Computed values

[LDA] HfNbAl6 (space group C2/m): DOS near E_F (about ±0.2 eV) = 0.273 states/eV per atom
[LAK] Co6 Ni1 Pd1 (space group #6): DOS near E_F (about ±0.2 eV) = 0.735 states/eV per atom, spin polarization near the Fermi level = -65.32 %, max. atomic spin moment m_s = 2.070 Bohr magnetons
[RPBE] ordered PdSe0.5Te0.5, two-dimensional (2D) nanosheet, same cell size and shape as Ni2SeTe: DOS near E_F (about ±0.2 eV) = 0.792 states/eV per atom
[revPBE] B2 Co3 Y1 (space group #191), under biaxial strain of +2% in the (0001) plane: DOS near E_F (about ±0.2 eV) = 0.563 states/eV per atom
[PBEsol] Cd1 Te1 (space group #225), same cell size and shape as MnTe: DOS near E_F (about ±0.2 eV) = 0.397 states/eV per atom, mean Fermi velocity ⟨v_F⟩ = 6.669 10⁵ m/s
[SCAN] anti-CdI2-type Ti2O (space group P-3m1): DOS near E_F (about ±0.2 eV) = 0.340 states/eV per atom
[PBE+D3(BJ)] TaMoS4 (space group P-6m2): DOS near E_F (about ±0.2 eV) = 0.387 states/eV per atom
[PBE] Hf2 Ti7 (space group #38), uniaxial [100] strain of +2%: DOS near E_F (about ±0.2 eV) = 0.973 states/eV per atom, energy relative to the unstrained structure = 4.830 meV/atom, uniaxial stress (tension positive) = 3.947 GPa
[PBE] Fe1 Ni1 (space group #166): DOS near E_F (about ±0.2 eV) = 0.909 states/eV per atom, mean Fermi velocity ⟨v_F⟩ = 3.448 10⁵ m/s, spin polarization near the Fermi level = -61.66 %, max. atomic spin moment m_s = 2.550 Bohr magnetons [observed: Fe1 Ni1 (alloy, Fm-3m): ordered moment 2.6 μB (for Fe, neutron diffuse scattering)]
[PBEsol] Fe2PtNi5 (space group Pmmm), -3% biaxial strain in the (001) plane: DOS near E_F (about ±0.2 eV) = 0.800 states/eV per atom, spin polarization near the Fermi level = -56.64 %, max. atomic spin moment m_s = 2.896 Bohr magnetons
[LDA] Ge1 Si1 Ti1 V1 (space group #6), under biaxial strain of -0.8% in the (010) plane: DOS near E_F (about ±0.2 eV) = 0.703 states/eV per atom, mean Fermi velocity ⟨v_F⟩ = 3.233 10⁵ m/s
[SCAN] N4 Nb2 Ta1 Zr1 (space group #166): DOS near E_F (about ±0.2 eV) = 0.380 states/eV per atom